DFT results

[PBE] NaNbS2 (P63/mmc, No. 194), -2.25% biaxial strain in the (0001) plane, other dimensions held: calculated energy band gap = 0.69 eV
[PBE+D3(BJ)] W2S3Se (P-6m2, No. 187), P-6m2 order with 15% unlike pairs: average volume per atom = 18.0 Å³/atom
[PBEsol] potassium hexafluorotitanate(IV) (P-3m1, No. 164) (remark: without LO-TO splitting): maximum zone-center phonon frequency (no LO-TO splitting) = 591 cm^-1; vs measured: highest zone-centre phonon = 614 cm⁻¹ (trigonal, powder, Raman and INS)
[LAK] Pb2HfTiO6 (P4mm, No. 99): hole effective mass m_h* harmonically averaged over directions = 0.594 m_e, ΔE relative to P4/mmm = -35.84 meV atom⁻¹